{"formula": "Zn2Cd2S3Te", "sg": "Pmmm", "xc": "GGA-PBEsol", "volume [Å³/atom]": 20.0}
{"formula": "Ga5InAs6", "sg": "Cm", "xc": "GGA-PBE", "volume [Å³/atom]": 25.3}
{"formula": "ScB2P3", "sg": "Cmcm", "xc": "rev-vdW-DF2", "volume [Å³/atom]": 14.1}
{"formula": "CsRbSnF6", "sg": "P3m1", "case": "+2% biaxial strain in the (10-10) plane", "xc": "GGA-PBEsol", "volume [Å³/atom]": 18.5}
{"formula": "VAlSe4", "sg": "I-4", "case": "biaxially strained by -2.4% in the (001) plane", "xc": "PET-OMAD-S+D3(BJ) (machine-learned potential)", "volume [Å³/atom]": 22.7}
{"formula": "CuO", "sg": "P63mc", "xc": "GGA-PBEsol", "volume [Å³/atom]": 11.0, "experiment": "CuO (C2/c): volume = 10.13 Å³/atom (diffraction)"}
{"formula": "SnSe2O6", "sg": "Pa-3", "xc": "GGA-PBE", "volume [Å³/atom]": 16.3}
{"formula": "Ag2Na", "sg": "Fd-3m", "case": "under 2.5 GPa pressure", "xc": "GGA-PBE", "volume [Å³/atom]": 20.5, "experiment": "Ag2Na (Fd-3m) at ambient pressure: volume = 20.72 Å³/atom (diffraction)"}
{"formula": "Ni2CoRuSi8", "sg": "P4mm", "case": "biaxially strained by -4.5% in the (100) plane", "xc": "PET-OMat-S (machine-learned potential)", "volume [Å³/atom]": 13.1}
{"formula": "YSc", "sg": "P-6m2", "case": "-2.4% biaxial strain in the (0001) plane", "xc": "GGA-PBEsol", "volume [Å³/atom]": 26.5}
{"formula": "HfSi3O8", "sg": "Fmm2", "xc": "SevenNet-0 (machine-learned potential)", "volume [Å³/atom]": 20.8}
{"formula": "Zr7P4O8", "sg": "P-1", "case": "[010] axis strained uniaxially by +1.5%", "xc": "GGA-PBEsol", "volume [Å³/atom]": 15.9}
{"formula": "α-quartz germanium(IV) oxide", "xc": "GGA-PBE", "volume [Å³/atom]": 14.3, "experiment": "volume = 13.54 Å³/atom (298 K, diffraction)"}
{"formula": "Ga3InSe2S2", "sg": "P3m1", "xc": "PBE+D3(BJ)", "volume [Å³/atom]": 24.3}
{"formula": "Al2RhRu", "sg": "P2/m", "case": "P4/mmm configuration", "xc": "r²SCAN", "volume [Å³/atom]": 13.2}
{"formula": "Ga6P5As", "sg": "Pmm2", "case": "biaxially strained by +1.6% in the (100) plane", "xc": "PBEsol+D3(BJ)", "volume [Å³/atom]": 20.9}
{"formula": "ZrNbGeO6", "sg": "P3m1", "xc": "MACE-MPA-0 (machine-learned potential)", "volume [Å³/atom]": 11.7}
{"formula": "Mg2AsBr", "sg": "R3m", "xc": "r2SCAN+D3(BJ)", "volume [Å³/atom]": 28.0}
{"formula": "CuY2NaS4", "sg": "Cmcm", "case": "[001] axis strained uniaxially by +1.5%", "xc": "r²SCAN", "volume [Å³/atom]": 21.8}
{"formula": "SmBCO (Sm123)", "case": "biaxially strained by -3% in the (001) plane", "xc": "PET-OMat-S (machine-learned potential)", "volume [Å³/atom]": 13.5, "experiment": "unstrained Ba2SmCu3O7 (Pmmm): volume = 13.57 Å³/atom (diffraction)"}
{"formula": "CsCl-type caesium iodide", "xc": "r²SCAN", "volume [Å³/atom]": 49.1, "experiment": "volume = 47.62 Å³/atom (diffraction)"}
{"formula": "MoZrS4", "sg": "P-6m2", "xc": "GFN1-xTB (tight binding)", "remark": "doubtful: it relaxed to a cell whose proportions differ from the given one's by over 8%", "volume [Å³/atom]": 19.5}
{"formula": "tetragonal lead(II) titanate", "case": "[110] axis strained uniaxially by +1.6%", "xc": "r²SCAN", "volume [Å³/atom]": 12.9, "experiment": "unstrained PbTiO3 (P4mm): volume = 12.66 Å³/atom (90 K, diffraction)"}
{"formula": "ScGa3O6", "sg": "Cm", "case": "under 4 GPa pressure", "xc": "GFN1-xTB (tight binding)", "volume [Å³/atom]": 10.0}
{"formula": "NbOSe", "sg": "Cmmm", "xc": "SevenNet-0 (machine-learned potential)", "volume [Å³/atom]": 16.9}
{"formula": "PbNiBO4", "sg": "Ccc2", "xc": "PBE+U", "volume [Å³/atom]": 14.9}
{"formula": "GeSi5", "sg": "C2/m", "case": "[001] axis strained uniaxially by -1%", "xc": "GGA-PBE", "volume [Å³/atom]": 20.8}
{"formula": "HfZrO4", "sg": "Pc", "case": "+1.5% biaxial strain in the (010) plane", "xc": "MACE-MPA-0 (machine-learned potential)", "volume [Å³/atom]": 11.8}
{"formula": "Nb4TaN5", "sg": "P-6m2", "case": "biaxially strained by +1.5% in the (0001) plane", "xc": "PET-OMat-S (machine-learned potential)", "volume [Å³/atom]": 11.3}
{"formula": "potassium metaantimonate (KSbO3)", "sg": "Pnma", "case": "biaxially strained by -1.2% in the (100) plane", "xc": "PET-OMAD-S (machine-learned potential)", "volume [Å³/atom]": 12.4, "experiment": "unstrained KSbO3 (R-3): volume = 15.11 Å³/atom (diffraction)"}
{"formula": "MoSnNa2O6", "sg": "R-3", "xc": "PET-MAD-S 1.6+D3(BJ) (machine-learned potential)", "volume [Å³/atom]": 11.5}
{"formula": "TiS3", "sg": "P21/m", "case": "+1.5% biaxial strain in the (001) plane", "xc": "PBE+D3(BJ)", "volume [Å³/atom]": 18.2, "experiment": "unstrained TiS3 (P21/m): volume = 18.12 Å³/atom (293 K, diffraction)"}